CuPt-type InAlP₂ / HSE06@PBE / calculated electronic band gap: 2.06 eV [expt.: Al0.5In0.5P (alloy, F-43m): smallest direct gap 2.69 eV (film, 5 K)]
BaHfAsBi (R3m) / PET-MAD-S 1.6 (machine-learned potential) / lowest optical phonon frequency at Γ (imaginary shown as negative): 79.97 cm-1
AgZn (P4/mmm) / PBE+D3(BJ) / D(E) averaged from about 0.2 eV below to about 0.2 eV above EF: 0.241 states/eV per atom
ferroelectric LiNbO3 (R3c) / HSE06@PBE / calculated minimum direct band gap: 5.591 eV [expt.: smallest direct gap 4.12 eV (optical absorption)]
HfZr₃O₈ (P4̄m2) / PW91 / cell volume per atom: 14.5 Å3/atom
potassium tetrafluoroindate (KInF₄) (I4̄m2) / revPBE / cell volume per atom: 19.9 Å3/atom
zinc-blende ZnS (F4̄3m), +2.4% biaxial strain in the (001) plane / HSE06@PBE / calculated electronic band gap: 2.93 eV [expt.: ZnS (sphalerite, F-43m): band gap 3.8 eV (p-type)]
In3NPAs (P3m1) / PET-OMAD-S (machine-learned potential) / cell volume per atom: 22.8 Å3/atom